MgZnSn2O6 in R3, rhombohedral, (0001) biaxial strain, ε = +1% by rigid-ion Morse (force field) => average volume per atom 11.5 Å³ per atom
CuAu-ordered InGaSb2 in P-4m2, tetragonal by DFT (LDA) => C44 32.89 GPa, polycrystalline Poisson's ratio ν (Hill average) 0.289, hardness (Vickers, empirical estimate) 3.805 GPa, v_L (polycrystal) 3.811 km s⁻¹, isotropic aggregate V_S 2.074 km s⁻¹, Debye temperature (elastic) 220.9 K
β′-AgZn in Pm-3m, cubic by DFT-r2SCAN => C44 62.49 GPa, polycrystalline Poisson's ratio ν (Hill average) 0.387 [experimental value: C44 54.8 GPa (ultrasonic pulse-echo data of Matsuo 1980)]
In4SbAs3 in P-43m by DFT-r2SCAN => hardness (Vickers, empirical estimate) 3.889 GPa, v_L (polycrystal) 3.965 km s⁻¹, isotropic aggregate V_S 2.155 km s⁻¹, Debye temperature (elastic) 229.9 K
YScPb in I4/mmm, tetragonal by DFT-r2SCAN => average volume per atom 27.2 Å³ per atom
As2Se3, sheet, +0.8% uniaxial strain along a shortest lattice vector by PET-MAD-S 1.6 (machine-learned potential) (remark: doubtful: it relaxed to a cell whose proportions differ from the given one's by over 8%; without LO-TO splitting) => highest phonon wavenumber at q = 0 (without LO–TO splitting) 285 cm⁻¹
beta-Ga2O3 in C2/m, +1% biaxial strain in the (100) plane by DFT-PBEsol => strain energy per atom 1.452 meV atom⁻¹, average in-plane stress (σ_xx + σ_yy)/2 (tensile > 0) 2.303 GPa
RbPt2S3 in R-3m by rSCAN => theoretical lowest direct band-gap energy E_dir 1.446 eV
W3Ag2 in Fmmm, orthorhombic, +2.4% (100) biaxial strain, out-of-plane dimension fixed by EAM (force field) => strain energy per atom 20.80 meV atom⁻¹, average in-plane stress (σ_xx + σ_yy)/2 (tensile > 0) 7.596 GPa
Ba2ZrTiO6 in P4mm, tetragonal by DFT-PBE => E_f -3.18 eV/atom
CSn3 in P-4m2, tetragonal by DFT-PBEsol => theoretical E_g 0.00 eV
InSbS3 in C2/m, monoclinic by PET-OMAD-S+D3(BJ) (machine-learned potential) => lowest zone-centre optic mode frequency (negative when imaginary) 48.20 cm⁻¹
SnPt4Se10, nanosheet, both in-plane lattice constants changed by +1% by DFT-PBEsol => mean distance to the closest neighbouring atom 2.517 angstrom, out-of-plane distance between the outermost atoms 2.979 angstrom, shortest Se–neighbor distance in the first coordination shell 2.502 angstrom, distance from selenium to the furthest atom in its first coordination sphere 2.710 angstrom
AlB2N3 in Cmc21, orthorhombic by GW (G0W0@PBE) => theoretical E_g 5.67 eV
CrW3C2N2 in Fmm2, orthorhombic, (001) biaxial strain, ε = +1.2% by DFT-PBEsol => cell length a 5.609 angstrom, b-axis length 5.734 angstrom, c 9.787 angstrom, ρ_calc 13.83 g/cm^3, mean distance to the closest neighbouring atom 2.147 angstrom, shortest N–neighbor distance in the first coordination shell 2.150 angstrom
Cs2AuAsI6 in P4/mmm by MACE-MPA-0 (machine-learned potential) => Voigt–Reuss–Hill shear modulus 8.43 GPa, Young's modulus (Voigt–Reuss–Hill average) 21.51 GPa, C11 50.29 GPa, C12 13.79 GPa, C13 7.78 GPa, C33 14.02 GPa
Zn6S3Se2Te in P4/mmm, tetragonal by DFT-PBE => E_f -0.35 eV/atom
Ti2PdNiSi4 in Pm, monoclinic, under an applied pressure of 3 GPa by DFT-PBEsol => electronic DOS in a window of about ±0.2 eV centered on the Fermi energy 0.442 states/eV per atom
SrCaFe2Bi4 in P4mm by SevenNet-0 (machine-learned potential) (remark: not the ground state) => lowest zone-centre optic mode frequency (negative when imaginary) -59.60 cm⁻¹
Mg2TiHfO6 in R3 by MACE-MPA-0 (machine-learned potential) => Voigt–Reuss–Hill shear modulus 78.81 GPa, Young's modulus (Voigt–Reuss–Hill average) 201.3 GPa, C11 294.6 GPa, C12 122.0 GPa, C13 75.38 GPa, C33 237.5 GPa
K2NiO2 in I4/mmm, tetragonal by PW91 => lowest zone-centre optic mode frequency (negative when imaginary) 86.24 cm⁻¹
Li3Cd in Fm-3m by revPBE (remark: without LO-TO splitting) => highest phonon wavenumber at q = 0 (without LO–TO splitting) 344 cm⁻¹
HfWO5 in Pmn21, +1% biaxial strain in the (100) plane by DFT-PBE => average volume per atom 14.7 Å³ per atom
Tl4AsF in R-3m, rhombohedral by PBE+D3(BJ) => average volume per atom 27.0 Å³ per atom
gamma-silver sulfide iodide by DFT-PBEsol (remark: doubtful: it includes the strain energy of another functional's geometry) => E − E(R32) -24.74 meV atom⁻¹
rutile tungsten dioxide in P42/mnm, tetragonal, +3% (001) biaxial strain, out-of-plane dimension fixed by DFT (LDA) => mean distance to the closest neighbouring atom 2.015 angstrom, shortest W–neighbor distance in the first coordination shell 2.015 angstrom, distance from tungsten to the furthest atom in its first coordination sphere 2.068 angstrom
SiGe in Pmma, orthorhombic, under uniaxial strain of +3.6% in the [001] direction by Tersoff (force field) (remark: without LO-TO splitting) => highest phonon wavenumber at q = 0 (without LO–TO splitting) 498 cm⁻¹ [experimental value: Si0.5Ge0.5 (diamond-type random alloy, Fd-3m): highest zone-centre phonon 490 cm⁻¹ (film, 300 K, Raman scattering)]
SrNi3Sn4O12 in Im-3, cubic by DFT-r2SCAN => magnetization M 0.30 Bohr magnetons per atom
TaWSSe3 in P3m1, trigonal, (0001) biaxial strain, ε = +1.5% by r2SCAN+rVV10 => electronic DOS in a window of about ±0.2 eV centered on the Fermi energy 0.413 states/eV per atom
rock-salt titanium nitride in Fm-3m, cubic, (001) biaxial strain, ε = -4.5% by DFT-r2SCAN => electronic DOS in a window of about ±0.2 eV centered on the Fermi energy 0.373 states/eV per atom, average Fermi velocity 7.718 10⁵ m/s, strain energy per atom 101.9 meV atom⁻¹, average in-plane stress (σ_xx + σ_yy)/2 (tensile > 0) -41.70 GPa
MnFe4 in I4/mmm, +2% biaxial strain in the (001) plane by LDA (VWN) => magnetization M 0.00 Bohr magnetons per atom
boron nitride in P-6m2, hexagonal, (0001) biaxial strain, ε = +1% by rev-vdW-DF2 => average volume per atom 9.1 Å³ per atom [experimental value: unstrained BN (F-43m): volume 5.91 Å³/atom (diffraction)]